DFT results

1. ordered Ga0.5Al0.5P [P-4m2, No. 115]: GGA-PBE volume 20.9 Å³/atom
2. Cr [Im-3m]: PET-MAD-S 1.6 (machine-learned potential) volume 11.4 Å³/atom; vs experiment: volume 11.99 Å³/atom (diffraction)
3. Ni2Co2Si3Ge [Pm, No. 6], 1:1 superlattice: GGA-PBE volume 12.3 Å³/atom
4. CdZnC2O6 [R-3, No. 148], 1:1 superlattice: GGA-PBEsol volume 10.3 Å³/atom
5. ordered GaP0.5As0.5 [Pmn2_1, No. 31]: GFN1-xTB (tight binding) volume 23.2 Å³/atom
6. intermetallic TaTiNb2Re4 [P2/m, No. 10], 1:1 superlattice: GGA-PBEsol volume 15.6 Å³/atom
7. niobium tungsten aluminum carbide (NbWAlC) [P6_3mc, No. 186]: r²SCAN volume 13.8 Å³/atom
8. CsInCl3 [Fm-3m]: SCAN volume 33.1 Å³/atom
9. MnFePtNi [P4mm]: GGA-PBEsol volume 12.6 Å³/atom
10. L10 PtPd [P4/mmm, No. 123], 1:1 superlattice: LDA volume 14.4 Å³/atom
11. intermetallic Al3Au [I4/mmm, No. 139]: PET-OMat-S (machine-learned potential) volume 16.6 Å³/atom
12. tantalum vanadium niobium nitride (TaVNb2N4) [Pmm2, No. 25], 1:1 superlattice: PET-OMat-S (machine-learned potential) volume 10.5 Å³/atom
13. CoNi3Al4Si4 [P21/m], 4 + 4 superlattice: MACE-MPA-0 (machine-learned potential) volume 14.1 Å³/atom
14. strontium cobalt arsenide (SrCo2As2) [I4/mmm, No. 139]: MACE-MPA-0 (machine-learned potential) volume 18.4 Å³/atom
15. hafnium titanium zirconium nitride (HfTiZr2N4) [Cm, No. 8], 1:1 superlattice: PET-OMat-S (machine-learned potential) volume 11.5 Å³/atom
16. MgZnO2 [P3m1], 3 + 3 superlattice: CHGNet 0.3.0 (machine-learned potential) volume 12.4 Å³/atom
17. silver gallium aluminum selenide (Ag2GaAlSe4) [I-4, No. 82]: GGA-PBEsol volume 24.2 Å³/atom
18. yttrium aluminum indium nitride (Y4AlInN6) [Pmmm, No. 47], 1:1 superlattice: GGA-PBE volume 13.6 Å³/atom
19. nickel silicide (Ni7Si4) [P-6m2, No. 187]: GGA-PBE volume 11.6 Å³/atom
20. magnesium zinc cadmium telluride (Mg2ZnCdTe4) [P-4m2, No. 115], 2:2 superlattice: PET-MAD-S 1.6+D3(BJ) (machine-learned potential) volume 32.0 Å³/atom
21. ferroelectric lithium metatantalate: GGA-PBEsol volume 10.5 Å³/atom; vs experiment: volume 10.56 Å³/atom (diffraction)
22. VFe2Al [Fm-3m]: GGA-PBEsol volume 11.2 Å³/atom
23. ZnMgSi2N4 [P3m1, No. 156], 1:1 superlattice: PET-MAD-S 1.6 (machine-learned potential) volume 10.6 Å³/atom
24. CdZnSeTe [Pmm2, No. 25], 1:1 superlattice: PBE+D3(BJ) volume 28.6 Å³/atom
25. intermetallic Hf3Ta3Ti2 [Pmma, No. 51], 2:2 superlattice: MACE-MPA-0 (machine-learned potential) volume 19.6 Å³/atom
26. intermetallic FeCo2Ni [P4/mmm, No. 123]: MEAM (force field) volume 11.2 Å³/atom
27. anatase titanium(IV) oxide [I4_1/amd, No. 141]: rigid-ion Morse (force field) volume 11.4 Å³/atom; vs experiment: volume 11.35 Å³/atom (298 K, diffraction)
28. magnesium rubidium silver fluoride (Mg2RbAgF6) [P4/mmm, No. 123], 2:2 superlattice: PET-MAD-S 1.6+D3(BJ) (machine-learned potential) volume 12.5 Å³/atom
29. Cd2Hg2S2TeSe [Pm], 2 + 2 superlattice: PET-MAD-S 1.6 (machine-learned potential) volume 28.9 Å³/atom
30. SnGeO4 [Cmmm], 1 + 1 superlattice: rigid-ion Morse (force field) volume 10.6 Å³/atom
31. ordered ZrS0.5Se1.5 [P-3m1, No. 164]: rVV10 volume 25.1 Å³/atom
32. tetragonal moly disilicide: PET-OMAD-S (machine-learned potential) volume 13.3 Å³/atom; vs experiment: volume 13.42 Å³/atom (diffraction)